DFT results

* rhombohedral ordered CuGa0.25Al1.75 (No. 160): MACE-MPA-0 (machine-learned potential) (remark: without LO-TO splitting) maximum zone-center phonon frequency (no LO-TO splitting) 267 cm-1
* monoclinic Cd4SSeTe2 (No. 6), -3% biaxial strain in the (001) plane: DFT-PBEsol (remark: without LO-TO splitting) maximum zone-center phonon frequency (no LO-TO splitting) 269 cm-1
* trigonal ordered InP0.5Sb0.5 (No. 156): PET-OMAD-S (machine-learned potential) (remark: without LO-TO splitting) maximum zone-center phonon frequency (no LO-TO splitting) 288 cm-1
* monoclinic Ge5HfN8 (No. 6): PET-MAD-S 1.6 (machine-learned potential) (remark: without LO-TO splitting) maximum zone-center phonon frequency (no LO-TO splitting) 956 cm-1
* trigonal Cd3S2Se (No. 156): DFT-PBEsol (remark: without LO-TO splitting) maximum zone-center phonon frequency (no LO-TO splitting) 291 cm-1
* zincblende aluminum phosphide, +2.4% biaxial strain in the (110) plane, other dimensions held: SevenNet-l3i5+D3(BJ) (machine-learned potential) (remark: without LO-TO splitting) maximum zone-center phonon frequency (no LO-TO splitting) 386 cm-1 [measured: unstrained AlP (sphalerite, F-43m): zone-centre TO phonon = 439 cm⁻¹ (298 K)]
* InAlO3 (R3): SevenNet-l3i5 (machine-learned potential) (remark: without LO-TO splitting) maximum zone-center phonon frequency (no LO-TO splitting) 676 cm-1
* zincblende gallium nitride, +0.8% biaxial strain in the (001) plane: DFT-PBEsol (remark: without LO-TO splitting) maximum zone-center phonon frequency (no LO-TO splitting) 530 cm-1 [measured: unstrained GaN (F-43m): highest zone-centre phonon = 552 cm⁻¹]
* rhombohedral CrMoN2 (No. 166): MACE-MPA-0 (machine-learned potential) (remark: not the ground state; doubtful: it relaxed to a cell whose proportions differ from the given one's by over 8%; without LO-TO splitting) maximum zone-center phonon frequency (no LO-TO splitting) 486 cm-1
* tin disulfide, 2D form: r²SCAN+SOC (remark: without LO-TO splitting) maximum zone-center phonon frequency (no LO-TO splitting) 368 cm-1
* rhombohedral K2Ni3SbO8 (No. 166): CHGNet 0.3.0 (machine-learned potential) (remark: without LO-TO splitting) maximum zone-center phonon frequency (no LO-TO splitting) 631 cm-1
* rhombohedral ordered W0.75Mo0.25O3 (No. 148): DFT-PBE (remark: without LO-TO splitting) maximum zone-center phonon frequency (no LO-TO splitting) 995 cm-1
* tetragonal AuTlTe2 (No. 119): DFT-r2SCAN (remark: without LO-TO splitting) maximum zone-center phonon frequency (no LO-TO splitting) 129 cm-1
* orthorhombic TiTa2Al9 (No. 69), +1.5% biaxial strain in the (001) plane: EAM (force field) (remark: without LO-TO splitting) maximum zone-center phonon frequency (no LO-TO splitting) 307 cm-1
* orthorhombic PTaO4 (No. 65): DFT-PBEsol (remark: without LO-TO splitting) maximum zone-center phonon frequency (no LO-TO splitting) 811 cm-1
* orthorhombic ordered Ge0.375Si0.625 (No. 38): GFN1-xTB (tight binding) (remark: without LO-TO splitting) maximum zone-center phonon frequency (no LO-TO splitting) 436 cm-1
* Mg2SnGeO6 (R3): revPBE+D3(BJ) (remark: without LO-TO splitting) maximum zone-center phonon frequency (no LO-TO splitting) 657 cm-1
* trigonal Cd2AsBr (No. 156): PET-OMat-S (machine-learned potential) (remark: without LO-TO splitting) maximum zone-center phonon frequency (no LO-TO splitting) 199 cm-1
* tetragonal ordered Hf0.75Zr0.25O2 (No. 121): DFT-PBE (remark: without LO-TO splitting) maximum zone-center phonon frequency (no LO-TO splitting) 692 cm-1
* cubic calcium sulfide (No. 225), on the lattice of CaSe: DFT-PBEsol (remark: without LO-TO splitting) maximum zone-center phonon frequency (no LO-TO splitting) 169 cm-1 [measured: unstrained CaS (Fm-3m): highest zone-centre phonon = 229 cm⁻¹ (single crystal, infrared reflection)]
* trigonal Mg2CdPAs (No. 156), on the lattice of Mg2ZnPAs: DFT-PBE (remark: without LO-TO splitting) maximum zone-center phonon frequency (no LO-TO splitting) 327 cm-1
* Sr2CaO3 (P-3m1), -2.4% biaxial strain in the (0001) plane: SevenNet-0 (machine-learned potential) (remark: without LO-TO splitting) maximum zone-center phonon frequency (no LO-TO splitting) 439 cm-1
* tetragonal CsPbI2Br (No. 123), at 1 GPa: DFT-PBEsol (remark: without LO-TO splitting) maximum zone-center phonon frequency (no LO-TO splitting) 122 cm-1
* In8P3As5 (P2): GFN1-xTB (tight binding) (remark: without LO-TO splitting) maximum zone-center phonon frequency (no LO-TO splitting) 336 cm-1